DFT results

PBE predicts that Co2AlPb2 (P-3m1, No. 164) (+2% biaxial strain parallel to (0001)) has a theoretical E_g of 0.0 eV.

r2SCAN gives Cd3S2Se (P-3m1, No. 164) a bulk modulus of 78 GPa.

PBEsol gives orthorhombic NiGe (Pnma) (+2.4% uniaxial strain along [100]) a V/N of 13 Å³/atom. Experiment gives unstrained NiGe (Pnma) a volume of 13.40 Å³/atom (diffraction).

PBEsol+D3(BJ) gives zinc blende GaBi (-1.6% uniaxial deformation along [001]) a V/N of 30 Å³/atom.

r2SCAN predicts that GeSc2Se2Te2 (I-4m2, No. 119) has an average electron effective mass of 0.49 m_e.

HSE06@PBE gives InAl2Sb3 (P3m1, No. 156) a theoretical E_g of 1.4 eV.

PBEsol predicts that Ba2CaReS6 (I4/m, No. 87) (-3% uniaxial deformation along [001]) has a theoretical E_g of 0.0 eV.

RPBE predicts that SiGeO4 (P2_1, No. 4) has an average electron effective mass of 0.57 m_e.

PET-OMat-S (machine-learned potential) predicts that Ga2Al2Sb3As (Pm) has a shear modulus (VRH average) of 30.49 GPa, an E_Hill of 75.89 GPa, a highest zone-center phonon frequency of the computed cell of 321.8 cm^-1 and a total energy with respect to the Fmm2-ordered phase of -0.197 meV per atom.

PBEsol gives TaRhCo2 (P4/mmm, No. 123) a formation energy per atom of -0.4 eV per atom.

LDA predicts that NaWO2 (R-3m, No. 166) has an electronic DOS in a window of about ±0.2 eV centered on the Fermi energy of 0.215 states/eV per atom and a Fermi-surface average of v_F of 7.369 10⁵ m/s.

PBE gives LuScTa2O8 (P2, No. 3) (+1.5% uniaxial deformation along [001]) a V/N of 12 Å³/atom.

PBE gives ZrVMoSi6 (P2, No. 3) a theoretical E_g of 0.0 eV.

optB88-vdW predicts that SnGeSSe (Pmc2_1, No. 26) has a theoretical E_g of 0.7 eV.

SevenNet-l3i5 (machine-learned potential) gives CuFeV2O7 (C2, No. 5) (+1.6% biaxial strain parallel to (010)) a V/N of 12 Å³/atom.

PBE+D3(BJ) predicts that HfSSe (P3m1, No. 156) has a theoretical E_g of 0.5 eV.

MACE-MPA-0+D3(BJ) (machine-learned potential) gives Pb2ZrTiO6 (P4/mmm) a V/N of 14 Å³/atom.

PBE predicts that Ta3NbC4 (Pm-3m, No. 221) has a V/N of 11 Å³/atom.

PBE predicts that Li2SnF6 (P-31m, No. 162) (+1% uniaxial deformation along [11-20]) has an ε(0) of 8.

LDA predicts that Al2AsSb (R3m, No. 160) (remark: without LO-TO splitting) has a highest Γ-point phonon frequency of 361 cm^-1.

PBE predicts that Pt3GeSi (Cmcm, No. 63) (-3% biaxial strain parallel to (001)) (remark: doubtful) has an electronic DOS in a window of about ±0.2 eV centered on the Fermi energy of 0.322 states/eV per atom and an energy difference ΔE with respect to the unstrained lattice of 15.14 meV per atom.

PET-OMat-S+D3(BJ) (machine-learned potential) predicts that W2SeTe3 (P-3m1, No. 164) (P-3m1 site ordering, fraction of unlike pairs = 20%) has a formation energy per atom of -0.2 eV per atom.

MACE-MPA-0 (machine-learned potential) gives WTiGe2Si2 (P4mm, No. 99) an elastic stiffness constant C44 of 101.1 GPa, an isotropic Poisson ratio (VRH) of 0.213, a longitudinal wave velocity of the polycrystalline aggregate of 5.758 km/s, a v_t (polycrystal) of 3.478 km/s and a Debye temperature derived from elastic moduli of 468.1 K.

PBE gives RuPdSi4 (R-3m, No. 166) (+1% biaxial strain parallel to (0001)) a V/N of 16 Å³/atom.

PBEsol predicts that IrCuAl (P3m1, No. 156) (using the CoCuAl cell parameters) has an electronic DOS in a window of about ±0.2 eV centered on the Fermi energy of 0.446 states/eV per atom and a Fermi-surface average of v_F of 5.640 10⁵ m/s.

LDA gives As (Cmce, No. 64) a V/N of 21 Å³/atom. In the lab, it shows a volume of 22.43 Å³/atom (diffraction).

PBE predicts that Bi2FeAlO6 (R3, No. 146) (+1% uniaxial deformation along [0001]) (remark: doubtful) has an average electron effective mass of 5.68 m_e.

PBEsol predicts that Ca6N2PAs (P4/mmm, No. 123) has a cell length a of 4.690 angstrom, a c-axis lattice parameter of 9.380 angstrom, a density of 3.013 g/cm3 and an avg. NN distance r_NN of 2.536 angstrom.

PBE gives K2PbO3 (Cmcm, No. 63) a lowest zone-center optical phonon frequency (negative if imaginary) of -106.5 cm^-1.

PBE gives MgZnTe2 (Pmn2_1, No. 31) a formation energy per atom of -0.7 eV per atom.

PBE predicts that CuMnO2 (P-1) (at 3 GPa) has a V/N of 11 Å³/atom. Measurements on CuMnO2 (C2/m) at ambient pressure find a volume of 11.38 Å³/atom (diffraction).

MACE-MPA-0 (machine-learned potential) predicts that MnP-type NiSi (Pnma) (+4.5% shear strain between [100] and [001]) has an energy difference ΔE with respect to the unstrained lattice of 9.863 meV per atom and a stress in shear of 5.742 GPa.